Simulation summary

Q: What does r2SCAN+rVV10, with HSE06's ε∞ give for CuB2O4 in I-42d?
A: The static dielectric constant κ is 5.8.
Measurements on it find a static permittivity of 5.3 (tetragonal, ceramic, 293 K, terahertz time domain spectroscopy).

Q: What does HSE06+D3 give for zinc-blende InSb in F-43m?
A: The elastic tensor component C33 is 71.8 GPa, the elastic tensor component C44 is 33.6 GPa and the elastic tensor component C66 is 33.6 GPa.
In experiments on it, the C44 is 30.2 GPa (cubic, single crystal, 298 K).

Q: What does optB88-vdW give for Rb3Ta2AsS11 in Cc?
A: The formation energy per atom is -0.95 eV per atom.

Task: estimate the DFT-PBEsol result for rock-salt RbI.
Answer: bulk modulus B 11 GPa
In experiments on RbI (Fm-3m), the bulk modulus is 10.6 GPa (rocksalt, 293 K).

Q: What does DFT-PBE give for VKO3 in Pbcm?
A: The formation energy per atom is -2.37 eV per atom.
In the lab, it shows a formation enthalpy of -1170 kJ/mol (orthorhombic).

Task: estimate the DFT-r2SCAN result for rutile (TiO2) (crystal structure from r2SCAN with D4 dispersion) (remark: of the electrons alone, at long wavelengths).
Answer: index of refraction 2.64 and optical anisotropy Δn 0.223
In experiments on it, the refractive index is 2.71 (rutile, at 500 nm) and the size of the birefringence is 0.287 (rutile, mean value).

Task: estimate the vdW-DF3-opt2 result for KAg2SbS4 in I-42m.
Answer: formation energy per atom -0.39 eV per atom

Task: estimate the r2SCAN+D3 result for Pb3Zr5 in P6_3/mcm.
Answer: mean atomic volume 23.2 Å^3/atom
As measured, it has a volume of 23.04 Å³/atom (diffraction).

Task: estimate the revTPSS result for Fe2As in P4/nmm.
Answer: formation energy per atom -0.08 eV per atom

Q: What does r2SCANh give for delafossite CuGaO2 in R-3m?
A: The calculated electronic band gap is 2.19 eV.
When it is measured, the band gap is 2.55 eV (powder, optical absorption).

Task: estimate the LAK result for O3-VLiO2.
Answer: formation energy per atom -2.58 eV per atom

Task: estimate the vdW-DF2 result for L12 LuPt3 in Pm-3m.
Answer: formation energy per atom -1.07 eV per atom